Calculated properties

| compound | space group | case | theory | cell volume per atom [Å^3/atom] | expt. |
|---|---|---|---|---|---|
| ordered SnZr0.5Ti0.5O3 | P4mm, No. 99 | - | PBE | 14.3 | - |
| ordered Hf0.6Ti0.4N | R-3m, No. 166 | - | MACE-MPA-0 (machine-learned potential) | 10.9 | - |
| AgCu2Ge | Pm, No. 6 | - | PBE | 14.7 | - |
| ordered Zr0.5Ti0.5Se2 | I-4m2, No. 119 | +3% uniaxial strain along [100] | GFN1-xTB (tight binding) | 23.7 | unstrained Zr0.5Ti0.5Se2 (P2/m): volume = 23.13 Å³/atom (diffraction) |
| LaLuO3 | P3m1, No. 156 | at 16 GPa | PBEsol | 13.0 | - |
| Pt5InP | P4/mmm, No. 123 | -0.5% biaxial strain in the (110) plane | PET-MAD-S 1.6 (machine-learned potential) | 15.7 | - |
| MoNb3O8 | Cm | at 6 GPa | LDA | 12.1 | - |
| B2 YZn | Pm-3m, No. 221 | - | PBEsol | 21.8 | volume = 22.90 Å³/atom (diffraction) |